DFT results

r2SCAN run on Al1 Ca1 Pt1 Si2 (I4mm, #107) finished: formation energy = -0.66 eV/atom
r²SCAN+rVV10 run on Ba3MgS3Cl2 (Pnma) finished: formation energy = -2.40 eV/atom
r2SCAN run on Mg2Ni5CuB (I4mm) finished: formation energy = -0.22 eV/atom
r²SCAN+rVV10 run on Bi1 O2 Tl1 (P2/c, #13) finished: formation energy = -1.08 eV/atom
r2SCAN run on Hf2TiSi5As (Pmmn) finished: formation energy = -0.59 eV/atom
r2SCAN run on O22 Sn8 Zr3 (P1̄, #2) finished: formation energy = -2.34 eV/atom
r²SCAN+rVV10 run on B3 Hg2 Ir4 (Amm2, #38) finished: formation energy = -0.10 eV/atom
r2SCAN run on As1 Ni1 P1 (Pmn2₁, #31) finished: formation energy = -0.34 eV/atom
r2SCAN run on Ca1 Nd2 Pd2 (C2/m, #12) finished: formation energy = -0.64 eV/atom
r2SCAN run on B6 O12 Te1 Zn4 (I4̄3m, #217) finished: formation energy = -2.20 eV/atom
r2SCAN run on Ga1 Si2 Zr1 (Cmcm, #63), spin polarization neglected finished: formation energy = -0.38 eV/atom
BEEF-vdW run on Hf₂CH (P3m1, #156) finished: formation energy = -0.68 eV/atom
PBE run on In3 Pt1 (Cmce, #64) finished: formation energy = -0.29 eV/atom
HSE06+D3 run on Hg1 O7 S2 (P2₁/c, #14) finished: formation energy = -1.12 eV/atom
r²SCAN+rVV10 run on Br1 Cl1 Mn1 (P2₁/c, #14) finished: formation energy = -1.44 eV/atom
r2SCAN run on Cl1 Co2 Pr2 Si2 (P4̄m2, #115) finished: formation energy = -1.05 eV/atom
r2SCAN run on Ir1 Sc1 Sn1 (P6̄2m, #189) finished: formation energy = -0.85 eV/atom
r²SCAN+rVV10 run on Ge2 Ir3 Th1 (P6/mmm, #191) finished: formation energy = -0.69 eV/atom
r2SCAN run on He1 Mg12 (P3̄1m, #162) finished: formation energy = 0.17 eV/atom
r²SCAN+rVV10 run on bismuth oxytelluride (Bi₂O₂Te) (I4/mmm, #139) finished: formation energy = -1.02 eV/atom
r2SCAN run on Rb3K5Nb8N16 (P-1) finished: formation energy = -1.00 eV/atom
r2SCAN run on AcPd2In (Pnma) finished: formation energy = -0.82 eV/atom
r2SCAN run on Ba2MgTeO6 (Fm-3m) finished: formation energy = -2.52 eV/atom
PBE run on ThIr2 (Fd-3m) finished: formation energy = -0.81 eV/atom; vs measured: formation enthalpy -234 kJ/mol (give or take 0.035, by high-temperature direct synthesis calorimetry)
r²SCAN+rVV10 run on Sb1 Te1 Y1 (I4/mmm, #139) finished: formation energy = -1.29 eV/atom
HSE06+D3 run on Cu2ZnGeO4 (Pc) finished: formation energy = -1.10 eV/atom
r²SCAN+rVV10 run on Cu2 Eu1 Te2 (P3̄m1, #164) finished: formation energy = -0.75 eV/atom
r²SCAN+rVV10 run on SrAl2Se4 (Cccm) finished: formation energy = -1.46 eV/atom
r²SCAN+rVV10 run on lithium hexafluorotitanate (Li₂TiF₆) (I4/mmm, #139) finished: formation energy = -3.32 eV/atom
r²SCAN+rVV10 run on TlBi(AsO4)2 (Pm) finished: formation energy = -1.28 eV/atom
r2SCAN run on rubidium hexafluoronickelate(IV) (Rb₂NiF₆) (Fm3̄m, #225) finished: formation energy = -2.50 eV/atom
r²SCAN+D4 run on yttrium oxychloride (YOCl) (Pmmn, #59) finished: formation energy = -3.42 eV/atom; vs measured: YOCl (P4/nmm): formation enthalpy -1005 kJ/mol (powder, 298 K, solution calorimetry in 4 N HCl)